Computed values

Compound, Symmetry, experiment, Theory, Result
monolayer PtTe2 on TiTe2, -, -, r²SCAN+rVV10, work of separation without relaxation 0.277 J/m²; sheet-to-surface distance 3.56 angstrom; contact work function 5.03 eV; change in vacuum level upon adsorption of the 2D material -0.289 eV
hexagonal GaInO₃, P6₃/mmc, volume = 11.42 Å³/atom (diffraction), r²SCAN, cell volume per atom 11.5 Å³ per atom
cubic SrTiO₃(100)/tetragonal ZrO₂(001) heterojunction, -, -, r²SCAN+rVV10 with HSE06 band edges, valence band offset E_v(SrTiO₃) − E_v(ZrO₂) 1.08 eV; conduction band offset E_c(SrTiO₃) − E_c(ZrO₂) -1.27 eV
In₀.₈₇₅Al₀.₁₂₅P/MgS heterojunction on In₀.₂₅Ga₀.₇₅As(110), -, -, HSE06 + spin-orbit coupling, valence band offset E_v(In₀.₈₇₅Al₀.₁₂₅P) − E_v(MgS) 2.04 eV; computed E_g(In₀.₈₇₅Al₀.₁₂₅P) 1.70 eV; computed E_g(MgS) 4.29 eV